First-principles data

compound & symmetry & case & method & remark & highest optical phonon frequency at Γ [cm-1] & experiment \\
\hline
AuAg2Sn intermetallic & Fm-3m & - & PBEsol & without LO-TO splitting & 130 & - \\
hafnium silicate & Cmmm & - & PBE & without LO-TO splitting & 832 & HfSiO4 (I41/amd): highest zone-centre phonon 1018 cm⁻¹ (Raman spectroscopy) \\
TiVO4 & I-4m2 & - & MACE-MPA-0 (machine-learned potential) & without LO-TO splitting & 463 & - \\
HfO2 & P42/nmc & +2% uniaxial strain along [001] & PBE & without LO-TO splitting & 660 & unstrained HfO2 (P21/c): highest zone-centre phonon 773 cm⁻¹ (Raman scattering) \\
cesium rhenium phosphide (CsRe2P2) & I4/mmm & - & PBEsol & without LO-TO splitting & 399 & - \\
PbSi2CGe2 & P3m1 & - & PET-OMat-S (machine-learned potential) & without LO-TO splitting & 669 & - \\
magnesium zinc oxide (MgZnO2) & P-4m2 & +0.75% biaxial strain in the (001) plane & r²SCAN & without LO-TO splitting & 541 & - \\
yttrium indium nitride (YIn2N3) & Immm & - & PET-OMAD-S (machine-learned potential) & without LO-TO splitting & 504 & - \\
cubic cesium cadmium chloride & Pm-3m & - & PBEsol & without LO-TO splitting & 234 & - \\
tantalum phosphide & P-6m2 & +2.4% biaxial strain in the (0001) plane, other dimensions held & PBE & without LO-TO splitting & 340 & unstrained TaP (I41md): highest zone-centre phonon 411 cm⁻¹ (single crystal, Raman at room temperature) \\
Cd3Mg3P4 & P-42m & - & PET-OMat-S (machine-learned potential) & without LO-TO splitting & 323 & - \\
manganese bromide & - & 2D sheet, on the lattice of MnCl2 & r²SCAN & without LO-TO splitting & 255 & - \\
Ge2SSe3 & C2 & +1.6% uniaxial strain along [001] & r²SCAN & without LO-TO splitting & 364 & - \\
NbTi3Si2Ge2 & Pmm2 & - & PET-OMAD-S (machine-learned potential) & without LO-TO splitting & 412 & - \\
β-gallium(II) sulfide & P63/mmc & -1.5% biaxial strain in the (0001) plane & LDA & without LO-TO splitting & 379 & unstrained GaS (layered hexagonal, P63/mmc): highest zone-centre phonon 359 cm⁻¹ (Raman spectroscopy) \\
SrSc2ZrO6 & Pmc21 & - & MACE-MPA-0 (machine-learned potential) & without LO-TO splitting & 649 & - \\
thallium sodium silver oxide (TlNa2AgO2) & I4mm & - & PBE & without LO-TO splitting & 495 & - \\
tungsten mononitride & P63mc & - & SevenNet-l3i5 (machine-learned potential) & without LO-TO splitting & 701 & - \\
sodium oxide & Pn-3m & - & PET-OMAD-S (machine-learned potential) & without LO-TO splitting & 438 & - \\
rutile tin dioxide & - & +3% biaxial strain in the (001) plane & RPBE & without LO-TO splitting & 653 & unstrained SnO2 (P42/mnm): highest zone-centre phonon 781 cm⁻¹ (Raman) \\
MgSc2Al intermetallic & Fm-3m & - & PW91 & without LO-TO splitting & 274 & - \\
indium scandium nitride (InScN2) & Pna21 & - & PET-OMAD-S (machine-learned potential) & without LO-TO splitting & 605 & - \\
marcasite-type RuAs2 & Pnnm & +1.5% uniaxial strain along [010] & r²SCAN & without LO-TO splitting & 297 & - \\
NbMn2Al intermetallic & Fm-3m & - & SevenNet-l3i5 (machine-learned potential) & without LO-TO splitting & 340 & - \\